First-principles data

With PBE+D3, we obtain for orthorhombic Cd$_{2}$Hg$_{2}$ZnTe$_{5}$ in Imm2, orthorhombic (remark: doubtful: the gap is so narrow that the bands may be crossed or inverted) a computed band-gap energy of 0.11 eV.

With PBE, we obtain for trigonal Ga$_{3}$SbPAs in P3m1, trigonal a compression modulus of 57 GPa.

Calculations on InAl2P2As in P3m1 with r²SCAN+D3(BJ)-ATM (remark: without LO-TO splitting) yield a maximum zone-center phonon frequency (no LO-TO splitting) of 441 cm⁻¹.

When Ag2Se (P212121) is measured, the formation enthalpy is -9 kcal/mol (298 K). With PBE, we obtain for tetragonal Ag$_{2}$Se in I4/mmm, tetragonal (remark: doubtful: it includes the strain energy of another functional's geometry) a formation energy per atom of -0.02 eV/atom.

With PET-MAD-S 1.6 (machine-learned potential), we obtain for monoclinic Hg$_{2}$ZnS$_{2}$Se in Cm, monoclinic a volume per atom of 24.8 Å^3/atom.

Calculations on NbSn3S8 in R-3m with BLYP yield a formation energy per atom of -0.49 eV/atom.

With PBEsol, we obtain for orthorhombic Ti$_{3}$VSi$_{8}$ in C222, orthorhombic (-2% biaxial strain in the (001) plane) a unit cell dimension a of 7.948 angstrom, a b-axis lattice constant of 8.277 angstrom, a cell parameter along the c axis of 4.744 angstrom, a theoretical density of 4.461 g cm⁻³, an average nearest-neighbor distance of 2.462 angstrom and a shortest Ti–neighbor distance in the first coordination shell of 2.474 angstrom.

Calculations on monoclinic ordered Sc$_{0.5}$Al$_{0.5}$N in Cm, monoclinic with PBE (remark: doubtful) yield an orientationally averaged effective hole mass (harmonic average) of 1.479 mₑ.

With PBE, we obtain for monoclinic Si$_{6}$Ge$_{5}$Sn in Cm, monoclinic (+1.5% shear strain between [010] and [100]) (remark: doubtful: the gap is so narrow that the bands may be inverted) an effective mass of electrons of 0.07 mₑ.

Calculations on zinc-blende AlSb (+1.5% biaxial strain in the (111) plane) with PBEsol yield an energy relative to the unstrained structure of 4.547 meV atom⁻¹ and a direction-averaged in-plane stress σ$_{ip}$ (positive for tension) of 1.652 GPa.

Calculations on hexagonal MoPb$_{2}$ in P6$_{2}$22, hexagonal with r2SCAN yield a shear modulus (VRH average) of 44.83 GPa, a VRH-averaged elastic modulus E of 117.0 GPa, an elastic stiffness c11 of 141.0 GPa, an elastic stiffness c12 of 61.90 GPa, an elastic stiffness c13 of 76.89 GPa and an elastic stiffness c33 of 210.0 GPa.

Measurements on unstrained Ni20B6Sn3 (Fm-3m) find a volume of 10.26 Å³/atom (diffraction). With PET-OMat-S (machine-learned potential), we obtain for Ni20B6Sn3 in Fm-3m (-3% uniaxial strain along [111]) a volume per atom of 10.4 Å^3/atom.

Calculations on Cd6SSe2Te3 in P3m1 with r2SCAN yield an orientationally averaged effective hole mass (harmonic average) of 0.252 mₑ.

Calculations on a two-dimensional crystal of SnPtS$_{4}$ with WC yield an electron affinity χ of 4.75 eV.

With PBE, we obtain for a two-dimensional crystal of BiGaSe$_{2}$Te (on the lattice of BiSbSe2Te) (remark: doubtful) an electron affinity χ of 5.61 eV.

As measured, KMnBi (P4/nmm) has a = 4.723 Å (powder, 8.5 K, neutron diffraction). With r2SCAN, we obtain for tetragonal KMnBi in P4/nmm, tetragonal a theoretical density of 5.340 g cm⁻³, an average nearest-neighbor distance of 3.120 angstrom, a unit cell dimension a of 4.761 angstrom, a cell parameter along the c axis of 8.315 angstrom and a ⟨d⟩ from the K site to its 8 NNs of 3.652 angstrom.

As measured, FeAsS (P21/c) has a band gap of 0.78 eV. Calculations on arsenopyrite FeAsS with PBEsol yield a computed direct band gap of 0.925 eV.

With HSE06@PBE, we obtain for monoclinic K$_{2}$Sb$_{4}$S$_{7}$ in C2/c, monoclinic a computed direct band gap of 2.414 eV.

With PBEsol, we obtain for hexagonal CdTe in P6$_{3}$/mmc, hexagonal an average band velocity magnitude at E$_{F}$ of 4.552 10⁵ m/s.

With PBEsol, we obtain for orthorhombic Al$_{3}$P$_{2}$As in C222, orthorhombic (+2.4% biaxial strain in the (001) plane, other dimensions held) an energy relative to the unstrained structure of 13.10 meV atom⁻¹ and a direction-averaged in-plane stress σ$_{ip}$ (positive for tension) of 3.983 GPa.

Calculations on hexagonal Sc$_{2}$GaAlO$_{6}$ in P-6m2, hexagonal (+1.6% uniaxial strain along [0001], other dimensions held) with PBEsol yield a computed direct band gap of 3.197 eV.

Calculations on orthorhombic RuNbO$_{4}$ in Cmmm, orthorhombic (+2.4% biaxial strain in the (100) plane) with MACE-MPA-0 (machine-learned potential) yield an energy relative to the unstrained structure of 16.47 meV atom⁻¹ and a direction-averaged in-plane stress σ$_{ip}$ (positive for tension) of 9.337 GPa.

With PBE, we obtain for rhombohedral LaYAl$_{2}$O$_{6}$ in R32, rhombohedral (+1.5% biaxial strain in the (10-10) plane, other dimensions held) (remark: doubtful: the cells may differ in a second way, such as a distortion that only some of them made, so their differences needn't come from the stated change) an energy relative to the unstrained structure of 4.892 meV atom⁻¹ and a direction-averaged in-plane stress σ$_{ip}$ (positive for tension) of 5.716 GPa.

When BaZrO3 (Pm-3m) is measured, a = 4.192 Å (cubic perovskite, powder, 300 K, X-ray diffraction) and the density is 6.26 g/cm³ (cubic, theoretical (X-ray) density). With LDA, we obtain for cubic BaZrO$_{3}$ a unit cell dimension a of 4.161 angstrom, a theoretical density of 6.375 g cm⁻³, an average nearest-neighbor distance of 2.253 angstrom, a shortest Zr–neighbor distance in the first coordination shell of 2.080 angstrom and a largest Zr–ligand distance in the first coordination shell of 2.080 angstrom.